First-principles data

| compound | symmetry | observed | theory | result |
|---|---|---|---|---|
| Ti$_{2}$Ni$_{2}$InBi | I-42d, #122 | - | PBEsol+DMFT | largest lasting moment of a d shell in the paramagnet 0.019 μB; largest instantaneous moment of a d shell 1.647 μB |
| AlScZr2 | P4mm | - | MACE-MPA-0 (machine-learned potential) | lowest optical phonon at the zone centre (negative if imaginary) 91.28 cm⁻¹ |
| ordered Cd$_{0.75}$Zn$_{0.25}$Te | Pmm2, #25 | - | DFT-r2SCAN | calculated smallest direct gap 1.240 eV |
| C15 YIr$_{2}$ | - | formation enthalpy = -178.2 kJ/mol (powder, direct synthesis calorimetry at 1473 K) | MACE-MPA-0 (machine-learned potential) | formation energy -0.80 eV per atom |